Computed values

GGA-PBE run on (11-20) InGaN2 surface in R-3m, no. 166, 7.8 Å film finished: vacuum work function = 4.45 eV
DFT-LDA run on vanadium diselenide in P-3m1, no. 164, ultrathin sheet, 3 layers finished: vacuum work function = 5.35 eV; vs experiment: VSe2 (P-3m1): work function = 5 eV (film, 1 layer, 300 K, synchrotron photoemission)
GGA-PBE run on SbTaS4, ultrathin sheet finished: vacuum work function = 5.49 eV
GGA-PBEsol run on (0001) Au2Cu surface in P-3m1, no. 164, 6.6 Å film finished: vacuum work function = 4.90 eV
rSCAN run on (001) monoclinic tricobalt tetraselenide surface, 10.6 Å film (remark: doubtful) finished: vacuum work function = 5.14 eV
r2SCAN meta-GGA run on (110) TiNbRu2 surface in P4/mmm, no. 123, 6.5 Å film finished: vacuum work function = 4.55 eV
GGA-PBEsol run on (111) fluorite europium(II) fluoride surface, 13.3 Å film (remark: doubtful) finished: vacuum work function = 1.78 eV
GGA-PBEsol run on Li6SbAs in R-3m, (10-10) surface, 5.2 Å film finished: vacuum work function = 3.61 eV
DFT-LDA run on (110) MnAuZn2 surface in P4/mmm, no. 123, 3.9 Å film finished: vacuum work function = 4.57 eV
GGA-PBEsol run on TaMoN2, (10-10) slab, about 7 Å thick finished: vacuum work function = 4.46 eV
GGA-PBEsol run on InGa2Al3Te6, Cd at the Ga position in a sheet, 1 in 6 (remark: doubtful) finished: vacuum work function = 4.73 eV
GGA-PBEsol run on (110) bcc iron surface in Im-3m, no. 229, 11.9 Å film finished: vacuum work function = 4.96 eV; vs experiment: work function = 5 eV (single crystal, (110) face, clean surface)